{"compound": "GaBNAs", "space_group": "P-6m2", "system": "at 1 GPa", "method": "HSE06+D3", "calculated energy gap [eV]": 0.39}
{"compound": "Ti2W", "space_group": "#12", "method": "HSE06", "calculated energy gap [eV]": 0.00}
{"compound": "TaTi2", "space_group": "#65", "method": "HISS+SOC", "calculated energy gap [eV]": 0.00}
{"compound": "MgTa2O6", "space_group": "#44", "method": "HSE06", "calculated energy gap [eV]": 4.53, "observed": "MgTa2O6 (P42/mnm): band gap 4.28 eV (absorption edge in optical transmission)"}
{"compound": "Be3PbS3Se", "space_group": "#156", "method": "MGGAC", "calculated energy gap [eV]": 0.39}
{"compound": "CrS2", "space_group": "#205", "method": "HISS", "remark": "doubtful", "calculated energy gap [eV]": 0.42}
{"compound": "vacancy-ordered double perovskite Cs2ZrBr6", "space_group": "#225", "method": "DD-r²SCANH+SOC", "calculated energy gap [eV]": 5.27, "observed": "Cs2ZrBr6 (Fm-3m): optical gap 3.76 eV (nanostructure, UV-visible absorption onset)"}
{"compound": "Ba2Zn3", "space_group": "#71", "method": "mBEEF", "calculated energy gap [eV]": 0.00}
{"compound": "Mg4STe3", "space_group": "#8", "method": "PBE0", "calculated energy gap [eV]": 3.44}
{"compound": "AlVO4", "space_group": "F-43m", "system": "+2% biaxial strain in the (001) plane, other dimensions held", "method": "DD-RSH-CAM", "calculated energy gap [eV]": 8.02}
{"compound": "NaCaAsO4", "space_group": "#82", "method": "HSE06", "calculated energy gap [eV]": 5.30}
{"compound": "HfMo5", "space_group": "#123", "method": "PBEsol+DMFT", "calculated energy gap [eV]": 0.00}